Ge$_4$Si (space group Imma), -2.25% equibiaxial strain in (010) by PBE (remark: doubtful: the gap is so narrow that the bands may be crossed or inverted) → calculated smallest direct gap 0.078 eV; vs observed: Si0.2Ge0.8 (hexagonal (lonsdaleite, 2H) random alloy, P63/mmc): band gap = 0.57 eV (nanostructure, 4 K, photoluminescence)
In$_2$ScAl$_2$N$_5$ (space group R3m) by r2SCAN → calculated band gap 1.58 eV
ScTaInC (space group P6$_3$mc), -1.6% equibiaxial strain in (0001) by PBEsol → lattice constant a 3.155 Å, lattice constant c 14.73 Å, density 9.227 g/cm³, mean distance to the nearest neighbour 2.390 Å, shortest distance from C to its first shell of neighbours 2.149 Å, longest distance from C to its first shell of neighbours 2.230 Å
Y$_4$AsO$_4$Cl (space group P2/m), uniaxial strain ∥ [010]: -0.5% by PBE0@PBE → calculated band gap 2.47 eV